Computed values

Crystal & Symmetry & Functional & Result & measured \\
\hline
Ga$_2$SnGeS$_6$ & Fdd2, orthorhombic & optB86b-vdW & cell length a 7.216 Å; b 45.114 Å; length of lattice vector c 11.650 Å & a = 7.229, b = 45.366, c = 11.607 Å (298 K, diffraction, on the paper's own axes) \\
CeCoIn5 & P4/mmm & r2SCAN+rVV10 & cell length a 4.604 Å; length of lattice vector c 7.457 Å & a = 4.601, c = 7.54 Å (tetragonal) \\